Computed values

TiPtSe4 [P-3m1], -2% biaxial strain in the (0001) plane by rev-vdW-DF2 → atomic volume 21.2 Å^3/atom
chalcopyrite cadmium germanium phosphide, uniaxially strained by -1.5% along [100] by DFT-PBEsol → atomic volume 22.1 Å^3/atom [experiment: unstrained CdGeP2 (I-42d): volume = 22.15 Å³/atom (diffraction)]
ordered As2S1.5Te1.5 [No. 12] by rVV10 → atomic volume 26.1 Å^3/atom
CdZnSnO4 [No. 74] by PET-MAD-S 1.6 (machine-learned potential) → atomic volume 12.8 Å^3/atom
K2WAgI6 [No. 225] by DFT-PBEsol → atomic volume 36.2 Å^3/atom
Mn6RuPd [P-6m2], +1.5% biaxial strain in the (0001) plane by DFT-PBEsol → atomic volume 11.5 Å^3/atom
silicon carbide [No. 119], biaxial ε∥ = -2%, (001) plane by DFT-r2SCAN → atomic volume 10.4 Å^3/atom [experiment: unstrained SiC (R3m): volume = 10.36 Å³/atom (diffraction)]
NiCoIn [No. 194], under an applied pressure of 4 GPa by MACE-MPA-0 (machine-learned potential) → atomic volume 13.7 Å^3/atom
Ga2Al2SnO8 [C2/m], -1% biaxial strain in the (001) plane by DFT-PBEsol → atomic volume 10.9 Å^3/atom
monoclinic aluminum niobate [No. 12], uniaxially strained by -0.5% along [001] by DFT-PBEsol → atomic volume 11.8 Å^3/atom
wurtzite cadmium selenide by DFT (LDA) → atomic volume 27.0 Å^3/atom [experiment: volume = 28.05 Å³/atom (diffraction)]
Zr3Ge3N8 [R3], +1% biaxial strain in the (0001) plane by PET-MAD-S 1.6 (machine-learned potential) → atomic volume 12.8 Å^3/atom
Zn2SeTe [Pmc21], Pm order with 67% unlike pairs by Stillinger-Weber (force field) → atomic volume 25.6 Å^3/atom
ordered Al0.75Ga0.25N [No. 221] by MACE-MPA-0 (machine-learned potential) → atomic volume 8.7 Å^3/atom
CuTlSn2P4 [No. 82] by DFT-PBEsol → atomic volume 23.4 Å^3/atom
CdMgGa4O8 [No. 216] by MACE-MPA-0 (machine-learned potential) → atomic volume 11.3 Å^3/atom
HfAlC2 [No. 166], biaxial ε∥ = +2%, (0001) plane by DFT-PBE → atomic volume 11.6 Å^3/atom
GaSb11 [Cm] by DFT (LDA) → atomic volume 28.5 Å^3/atom
Ir3Ni3GeSi2 [No. 174], biaxial ε∥ = -1.5%, (0001) plane by DFT-PBE → atomic volume 12.7 Å^3/atom
Si5Ge4Sn [R3m], at 1 GPa by DFT-r2SCAN → atomic volume 22.2 Å^3/atom
Hg3S2Se [P3m1], at 6 GPa by PET-OMAD-S (machine-learned potential) → atomic volume 24.2 Å^3/atom
K3TaNb2O9 [Cmmm], +0.8% biaxial strain in the (001) plane by MACE-MPA-0 (machine-learned potential) → atomic volume 13.4 Å^3/atom
Sc5N3P2 [R-3m] by DFT (LDA) → atomic volume 13.2 Å^3/atom
ordered Cd0.25Zn0.75Se [No. 156] by Stillinger-Weber (force field) → atomic volume 23.9 Å^3/atom